First-principles data

YCuO3 [No. 62]; r²SCAN+U; volume 11.3 Å³ per atom
Ag2ZnIn [No. 59]; r²SCAN+rVV10; energy of formation -0.03 eV per atom
Cu3PSe2S2 [Pmn21]; r²SCAN+rVV10; shear modulus 34 GPa; Young's modulus 90 GPa
Pd3Ge2O5 [No. 31]; r²SCAN (remark: the magnetic order is undecided); net moment 0.00 μB per atom
DyZr3N2 [P63/mmc]; r²SCAN (remark: 4f moments left out); net moment 0.00 μB per atom
CaPd2O2(SeO4) [No. 2]; r²SCAN; density 5.26 g/cm³; energy above competing phases 51 meV/atom; cohesive energy 4.26 eV/atom
PdPt7 [Fm-3m], (110) surface; r²SCAN; surface energy 1.92 J/m²
YTiO3 [No. 2]; r²SCAN+U; volume 12.6 Å³ per atom [experiment: YTiO3 (Pnma): volume 11.47 Å³/atom (127 K, diffraction)]
Y2CoS5 [Pnnm]; r²SCAN+rVV10; net moment 0.00 μB per atom
MgTeO4 [No. 14]; r²SCAN+rVV10; energy of formation -1.84 eV per atom
CaMgAg2Bi2 (2 1 0) surface [No. 11]; r²SCAN+rVV10; ionization potential 4.31 eV
Sr3BiO5 [No. 123]; r²SCAN (remark: the magnetic order is undecided); net moment 0.00 μB per atom
LaBeSi2 [P-3m1]; r²SCAN; density 4.32 g/cm³; energy above competing phases 191 meV/atom; cohesive energy 4.63 eV/atom; states at Fermi level 0.32 per eV per atom
Ge2O [Immm]; r²SCAN+U; energy of formation -0.68 eV per atom
Na2NbSe3 [P63/mcm]; r²SCAN+rVV10; net moment 0.00 μB per atom
Ni3GaAs3 [No. 8]; r²SCAN+rVV10; net moment 0.00 μB per atom
Se2Br [C2/m]; r²SCAN+rVV10; energy of formation -0.04 eV per atom
Zr2Nb5WFe11 (10-10) surface [No. 187]; r²SCAN; surface energy 2.56 J/m²
ordered Sn0.75Ge0.25Te [No. 160]; r²SCAN+rVV10; volume 30.8 Å³ per atom
In4B [No. 12]; r²SCAN; density 6.88 g/cm³; cohesive energy 3.09 eV/atom; states at Fermi level 0.37 per eV per atom
NiHf2O5 [P-1]; r²SCAN+U; volume 11.0 Å³ per atom
LiV2Mo4N8 [No. 63], double counting: following, bands: r2scan, kelvin: 600; r²SCAN+DMFT at 600 K; magnetic ions' share of the states at the poorer edge of the gap by DMFT, taken as 0 if there is no gap or a wide band sets it 0.00 %
FeNi3Ge3As (2 1 0) surface [No. 6]; r²SCAN; surface energy 1.32 J/m²
Mn2GeO4 [No. 122]; r²SCAN; shear modulus 23 GPa; Young's modulus 65 GPa
Li4IrO4 [P2/c]; HSE06; calculated least direct gap 1.31 eV
Cr2Nb13O15 [No. 12]; r²SCAN; density 7.05 g/cm³; energy above competing phases 41 meV/atom; cohesive energy 6.59 eV/atom; states at Fermi level 0.29 per eV per atom
Hf3TaFe8 [No. 156]; r²SCAN; density 11.27 g/cm³; energy above competing phases 16 meV/atom; cohesive energy 5.56 eV/atom; states at Fermi level 0.57 per eV per atom
Ag2CuAsS4 (1 0 2) surface [No. 121]; r²SCAN; surface energy 0.32 J/m²
L12 LaSn3 [No. 221]; r²SCAN; energy of formation -0.56 eV per atom [experiment: formation enthalpy -60.25 kcal/mol (AuCu3 type, 298 K, DTA)]
Na2MnN2 [No. 72]; PBEsol; net moment 0.00 μB per atom
CdGeN2 [No. 122]; HSE06; calculated least direct gap 2.07 eV
Zn3GeO5 [P63/mmc]; r²SCAN; volume 10.1 Å³ per atom